HSE06 run on InGaP2 (Cm) finished: theoretical VBM–CBM gap = 1.53 eV; vs observed: InGaP2 (phase not stated): band gap 1.8 eV
PBEsol run on trigonal ordered In0.75Sc0.25N (P3m1) finished: theoretical VBM–CBM gap = 0.57 eV
r2SCANh run on monoclinic ordered Mg0.5Zn0.5O (C2/m) finished: theoretical VBM–CBM gap = 3.87 eV; vs observed: Mg0.5Zn0.5O (alloy): band gap 4.5 eV (film)
LDA run on CuSnO2, sheet, +1.5% biaxial strain in its plane finished: theoretical VBM–CBM gap = 0.00 eV
LDA run on trigonal ordered W0.5Mo0.5N (P-3m1), (0001) in-plane biaxial strain of +3% finished: theoretical VBM–CBM gap = 0.00 eV
HSE06 run on tetragonal ordered Sn0.5Ge0.5O2 (P-421m) finished: theoretical VBM–CBM gap = 2.86 eV
PBE run on monoclinic PdNi3Sn4 (Pm) finished: theoretical VBM–CBM gap = 0.00 eV
r2SCAN run on HgSe2 (Pa-3) finished: theoretical VBM–CBM gap = 0.00 eV
HSE06@PBE run on monoclinic AlB3N4 (C2/m) finished: theoretical VBM–CBM gap = 4.11 eV
HSE06@PBE run on Bi5SbSeTe8, sheet, +2% biaxial strain in its plane finished: theoretical VBM–CBM gap = 0.97 eV
rev-vdW-DF2 run on rhombohedral MoSTe (R3m), (0001) in-plane biaxial strain of -2.4% finished: theoretical VBM–CBM gap = 0.56 eV
optB88-vdW run on tetragonal TaAg (P4/nmm), strained +3% in shear between [110] and [001] finished: theoretical VBM–CBM gap = 0.00 eV
HSEsol run on ordered Sn0.5Ge0.5O, 2D form, uniaxial strain εxx = +2.4%, x ∥ shortest lattice vector finished: theoretical VBM–CBM gap = 3.78 eV
HSE06 run on hexagonal MoSeTe (P63mc) finished: theoretical VBM–CBM gap = 1.11 eV
HSE06@PBE run on hexagonal ordered W0.5Mo0.5S2 (P-6m2), at 2 gigapascals finished: theoretical VBM–CBM gap = 1.14 eV; vs observed: W0.5Mo0.5S2 (alloy, P63/mmc) at ambient pressure: band gap 1.4 eV (photoluminescence at ambient conditions)
PBEsol run on trigonal Ga3As2P (P3m1), fixed In3As2P cell finished: theoretical VBM–CBM gap = 0.00 eV
GFN1-xTB (tight binding) run on W2Mo2S7Se (P3m1), -1% biaxial strain in the (0001) plane (remark: doubtful: it relaxed to a cell whose proportions differ from the given one's by over 8%) finished: theoretical VBM–CBM gap = 0.77 eV
PBE+D3(BJ) run on ZrSn4S10 (P-3m1), -1.6% biaxial strain in the (0001) plane finished: theoretical VBM–CBM gap = 0.87 eV
GW (G₀W₀@PBEsol) run on GaAlNP (Pmc21) finished: theoretical VBM–CBM gap = 1.10 eV
PBE+SOC run on WSi2 (Immm), on the lattice of TiSi2 finished: theoretical VBM–CBM gap = 0.00 eV; vs observed: WSi2 (hexagonal, P6222): band gap 0.4 eV (film, thermal gap from intrinsic region above 800 K, metastable phase, sheet resistivity vs temperature)
HSE06@PBE run on PbSb2O6 (P-31m), +1.6% biaxial strain in the (10-10) plane finished: theoretical VBM–CBM gap = 3.31 eV; vs observed: unstrained PbSb2O6 (P-31m): band gap 3.54 eV (powder, UV-vis diffuse reflectance)
LDA run on tetragonal AuGaO2 (P4/mmm) finished: theoretical VBM–CBM gap = 0.00 eV
LDA run on trigonal ordered Sn0.25Ge0.375Si0.375 (P3m1), at 8 gigapascals finished: theoretical VBM–CBM gap = 0.00 eV
AM05 run on hexagonal CoNi4Cu5 (P-6m2), (0001) in-plane biaxial strain of -3% finished: theoretical VBM–CBM gap = 0.00 eV
r2SCAN run on rhombohedral ZrNb4C2N3 (R-3m) finished: theoretical VBM–CBM gap = 0.00 eV
HSE06@PBE run on fergusonite lanthanum niobate, (001) in-plane biaxial strain of +1.5% finished: theoretical VBM–CBM gap = 5.72 eV; vs observed: unstrained LaNbO4 (monoclinic fergusonite, C2/c): band gap 4.35 eV (powder, UV-vis diffuse reflectance)
r2SCAN run on monoclinic WMoS2Te2 (Cm), (100) in-plane biaxial strain of +0.75% finished: theoretical VBM–CBM gap = 0.88 eV
revTPSS run on cubic NaLaAlTaO6 (F-43m), fixed NaLaFeTaO6 cell finished: theoretical VBM–CBM gap = 3.43 eV
RPBE run on orthorhombic CdZnSSe (Pmc21) finished: theoretical VBM–CBM gap = 1.23 eV; vs observed: Cd0.5Zn0.5S0.5Se0.5 (wurtzite, P63mc): band gap 2.43 eV (film, 300 K, optical transmission)
LDA run on monoclinic Ta2Nb2AsP3 (C2), uniaxially strained by +2% along [100] finished: theoretical VBM–CBM gap = 0.00 eV
GFN1-xTB (tight binding) run on monoclinic NbW3S4Se4 (Pm), uniaxially strained by +0.75% along [010] finished: theoretical VBM–CBM gap = 0.00 eV
r2SCAN+rVV10 run on Sb2S3, sheet finished: theoretical VBM–CBM gap = 0.89 eV